Computed values

[non-SCC DFTB (tight binding)] pyrite-type SiO2 (Pa-3), at 3 GPa (remark: without LO-TO splitting): ω_max(Γ) = 902 1/cm; vs measured: SiO2 (rutile (stishovite), P42/mnm) at ambient pressure: highest zone-centre phonon = 967 cm⁻¹ (Raman scattering)
[DFT-HSE06] BiHfNi (F-43m), (110) in-plane biaxial strain of +1.5%: lowest q = 0 optical phonon frequency ν_opt (minus sign if imaginary) = 127.9 1/cm
[DFT-r2SCAN] V5Pd (Cmmm): lattice parameter a = 4.376 Å, unit-cell edge length b = 12.28 Å, c lattice constant = 3.000 Å, crystal density = 7.442 g/cm³, mean distance to the closest neighbouring atom = 2.498 Å
[r²SCAN+rVV10+SOC] Bi2S4Sr (R-3m): V/N = 26.5 Å³ per atom